## orthorhombic CsK₃Cu₃Ag (No. 25)
DFT (PBEsol) results
volume per atom: 33.4 Å³ per atom

## monoclinic tellurium dioxide (No. 5)
hybrid DFT (HSE06) results
remark: doubtful: it relaxed to a cell whose proportions differ from the given one's by over 8%
volume per atom: 16.2 Å³ per atom
measured: TeO2 (P41212): volume 14.70 Å³/atom (diffraction)

## tetragonal Na₄Be₄As₃P (No. 107)
r²SCAN+D3(BJ)-ATM results
volume per atom: 16.5 Å³ per atom

## tetragonal TiNiSi (No. 129)
MACE-MPA-0 (machine-learned potential) results
volume per atom: 13.4 Å³ per atom
measured: TiNiSi (Pnma): volume 13.19 Å³/atom (diffraction)

## orthorhombic CsAuCaTe₂ (No. 67)
MACE-MPA-0 (machine-learned potential) results
volume per atom: 41.4 Å³ per atom

## tetragonal VIr₂Zn (No. 123)
DFT (r2SCAN) results
volume per atom: 13.7 Å³ per atom

## orthorhombic Ba₂PtZn (No. 38)
DFT (PBEsol) results
volume per atom: 31.1 Å³ per atom

## tetragonal AgScSe₂ (No. 122)
MS-PBEl results
volume per atom: 28.2 Å³ per atom